[PBEsol+SOC] CmPt2 (space group Fd-3m): DOS within ~0.2 eV of E_F = 0.479 states/eV per atom, max. atomic spin moment m_s = 6.399 μB, maximum absolute site-resolved orbital moment m_orb = 0.131 μB
[LDA] SbInPAs (space group R3m): DOS within ~0.2 eV of E_F = 0.170 states/eV per atom, avg. Fermi velocity v_F = 3.981 10⁵ m/s
[rVV10] Ti3Ni2Zn (space group P4/mmm): DOS within ~0.2 eV of E_F = 1.361 states/eV per atom
[r²SCAN] CoPt6In (space group P4/mmm), +1% biaxial strain in the (001) plane, other dimensions held (remark: not the ground state): DOS within ~0.2 eV of E_F = 0.789 states/eV per atom, spin polarisation of the electronic states near the Fermi level = 5.27 %, max. atomic spin moment m_s = 2.370 μB, E_strained − E_unstrained = 4.508 meV per atom, mean in-plane normal stress in the tension-positive convention = 4.694 GPa
[SCAN] V2Pt3 (space group Immm), at 4.5 GPa: DOS within ~0.2 eV of E_F = 0.759 states/eV per atom
[SCAN] GeNi2Si (space group Fm-3m), at 4 GPa: DOS within ~0.2 eV of E_F = 0.326 states/eV per atom, avg. Fermi velocity v_F = 6.831 10⁵ m/s
[PBEsol] AgPt2Ru3 (space group Cm): DOS within ~0.2 eV of E_F = 1.133 states/eV per atom
[PBEsol] AuCoSn (space group I4/mmm): DOS within ~0.2 eV of E_F = 0.837 states/eV per atom
[PBEsol] Ag2AlHgSc4 (space group R-3m), on the lattice of Sc4Ag2ZnAl: DOS within ~0.2 eV of E_F = 0.901 states/eV per atom, G_Hill = 34.28 GPa, Hill Young's modulus E_H = 92.59 GPa, elastic stiffness coefficient c11 = 171.0 GPa, elastic stiffness coefficient c12 = 76.43 GPa, elastic stiffness coefficient c13 = 60.86 GPa
[BLYP] HfLiPd2 (space group Fm-3m), on the lattice of MgHfPd2: DOS within ~0.2 eV of E_F = 0.636 states/eV per atom, avg. Fermi velocity v_F = 5.443 10⁵ m/s, G_Hill = 20.57 GPa, Hill Young's modulus E_H = 57.15 GPa, elastic stiffness coefficient c11 = 111.5 GPa, elastic stiffness coefficient c12 = 72.89 GPa
[HSE06] Ti5WMn4 (space group P4/mmm), at 16 GPa: DOS within ~0.2 eV of E_F = 0.622 states/eV per atom
[MS-PBEl] AlB2Fe2 MAB phase, +2.4% uniaxial strain along [100]: DOS within ~0.2 eV of E_F = 0.218 states/eV per atom, spin polarisation of the electronic states near the Fermi level = 19.66 %, max. atomic spin moment m_s = 1.488 μB, E_strained − E_unstrained = 5.898 meV per atom, stress along the uniaxial loading direction (positive for tension) = 8.834 GPa; vs experiment: AlB2Fe2 (Cmmm): ordered moment 1.3 μB (for Fe, at 8 K, by neutron diffraction, on a powder)
[MS1] Fe3Ni (space group P2/m), +1% uniaxial strain along [100]: DOS within ~0.2 eV of E_F = 0.647 states/eV per atom, avg. Fermi velocity v_F = 3.892 10⁵ m/s, spin polarisation of the electronic states near the Fermi level = -51.47 %, max. atomic spin moment m_s = 2.635 μB
[r²SCAN] Ir2SnU2 (space group P4/mbm): DOS within ~0.2 eV of E_F = 1.329 states/eV per atom, spin polarisation of the electronic states near the Fermi level = 47.62 %, max. atomic spin moment m_s = 1.763 μB
[PBEsol] MoSSe3Sn (space group Pm) (remark: doubtful: the average over energy may be far from the value at the Fermi level itself, and can even change the other way): DOS within ~0.2 eV of E_F = 0.348 states/eV per atom
[WC] Ga5HfIr (space group P4/mmm): DOS within ~0.2 eV of E_F = 0.380 states/eV per atom
[r²SCAN] CoFe2Pd (space group Cmmm), +1.5% biaxial strain in the (001) plane, other dimensions held: DOS within ~0.2 eV of E_F = 0.550 states/eV per atom, spin polarisation of the electronic states near the Fermi level = -53.89 %, max. atomic spin moment m_s = 3.091 μB
[vdW-DF2] 1T-TiTe2 (space group P-3m1): DOS within ~0.2 eV of E_F = 0.559 states/eV per atom, avg. Fermi velocity v_F = 2.478 10⁵ m/s
[PBEsol] CrMn3Si4Y2 (space group P-4m2): DOS within ~0.2 eV of E_F = 0.782 states/eV per atom, spin polarisation of the electronic states near the Fermi level = 21.33 %, max. atomic spin moment m_s = 1.836 μB
[SOGGA] Cu2Ni5Ru (space group P-6m2), at 2.5 GPa: DOS within ~0.2 eV of E_F = 1.617 states/eV per atom, spin polarisation of the electronic states near the Fermi level = -62.64 %, max. atomic spin moment m_s = 0.637 μB
[PBEsol+SOC] Y2ZnSi (space group P4/mmm), on the lattice of La2ZnSi (remark: doubtful): DOS within ~0.2 eV of E_F = 0.571 states/eV per atom
[HSE12] Mo2Sb3 (space group R-3c): DOS within ~0.2 eV of E_F = 0.606 states/eV per atom
[LDA] Fe3Al2Ge (space group P-3m1): DOS within ~0.2 eV of E_F = 0.955 states/eV per atom, spin polarisation of the electronic states near the Fermi level = -27.16 %, G_Hill = 124.8 GPa, Hill Young's modulus E_H = 314.2 GPa, elastic stiffness coefficient c11 = 403.8 GPa, elastic stiffness coefficient c12 = 137.6 GPa
[LDA (VWN)] IrMgMnPt (space group F-43m) (remark: not the ground state): DOS within ~0.2 eV of E_F = 0.653 states/eV per atom, avg. Fermi velocity v_F = 2.223 10⁵ m/s, spin polarisation of the electronic states near the Fermi level = 74.72 %, max. atomic spin moment m_s = 3.429 μB
[PBEsol] PuRh2Si2 (space group I4/mmm), +2% biaxial strain in the (100) plane (remark: not the ground state): DOS within ~0.2 eV of E_F = 1.616 states/eV per atom, spin polarisation of the electronic states near the Fermi level = 73.39 %, max. atomic spin moment m_s = 5.033 μB, E_strained − E_unstrained = 10.01 meV per atom, mean in-plane normal stress in the tension-positive convention = 4.866 GPa
[BEEF-vdW] Nb3V (space group Cmcm), -1% uniaxial strain along [001]: DOS within ~0.2 eV of E_F = 1.580 states/eV per atom, E_strained − E_unstrained = 0.982 meV per atom, stress along the uniaxial loading direction (positive for tension) = -1.611 GPa
[OFR2] BiO6Pb3 (space group R-3): DOS within ~0.2 eV of E_F = 0.122 states/eV per atom
[LDA] HfTa3CN2 (space group Imm2): DOS within ~0.2 eV of E_F = 0.418 states/eV per atom
[rVV10] CuF2 (copper(II) fluoride) (space group Cmce), on the lattice of AuF2: DOS within ~0.2 eV of E_F = 0.381 states/eV per atom, spin polarisation of the electronic states near the Fermi level = -35.71 %, max. atomic spin moment m_s = 0.442 μB; vs experiment: CuF2 (P21/c): ordered moment 0.75 μB (for Cu, at 1.9 K, by neutron diffraction, on a powder)
[mBEEF] Hf2InP (space group P6_3/mmc): DOS within ~0.2 eV of E_F = 0.283 states/eV per atom
[HSEsol+SOC] HfMo5 (space group Cmmm): DOS within ~0.2 eV of E_F = 0.369 states/eV per atom
[PBEsol+SOC] AlLaSi2 (space group P-3m1): DOS within ~0.2 eV of E_F = 0.313 states/eV per atom